PbB4O7 (Pmn21): theory against experiment

Density: experiment: 5.85 g/cm³ | calculated: r2SCAN+rVV10 5.91 g/cm³; r2SCAN meta-GGA 5.85 g/cm³; HSE06 hybrid DFT 5.86 g/cm³; r2SCANh 5.89 g/cm³
Volume: experiment: 8.58 Å³/atom (293 K, diffraction) | calculated: HSE06 hybrid DFT 8.56 Å³/atom; rev-vdW-DF2 8.64 Å³/atom; RPBE 9.08 Å³/atom; vdW-DF-cx 8.58 Å³/atom; rVV10 8.83 Å³/atom; revTPSS 8.61 Å³/atom; DFT-LDA 8.29 Å³/atom; optB86b-vdW 8.63 Å³/atom; HSEsol 8.37 Å³/atom; DFT (PBEsol) 8.54 Å³/atom; LAK 8.76 Å³/atom; PBE0 8.56 Å³/atom; DFT (PBE) 8.82 Å³/atom; r2SCAN meta-GGA 8.57 Å³/atom
Formation energy: experiment: -2858 kJ/mol, or -2.468 eV/atom (formation enthalpy, 298 K) | calculated: PET-OMATPES (a learned potential that was trained on r2SCAN), at its own relaxed structure and not DFT's -2.42 eV/atom; r2SCANh -2.443 eV/atom; DFT (PBE) -2.223 eV/atom; HSE06, corrected for spin-orbit coupling -2.296 eV/atom; DFT-LDA -2.601 eV/atom; rev-vdW-DF2 -2.382 eV/atom; HSEsol -2.423 eV/atom; PBE0 -2.331 eV/atom; DFT (PBEsol) -2.336 eV/atom; PBE+D3 -2.281 eV/atom; LAK -2.387 eV/atom; revPBE+D3 -2.189 eV/atom; HSE06 hybrid DFT -2.325 eV/atom; r2SCAN meta-GGA -2.424 eV/atom